C6H8MnO4 (C2/c): theory against experiment

Volume. Experiment gives 9.66 Å³/atom (120 K, diffraction). Calculations give 9.39 Å³/atom with r²SCAN+rVV10.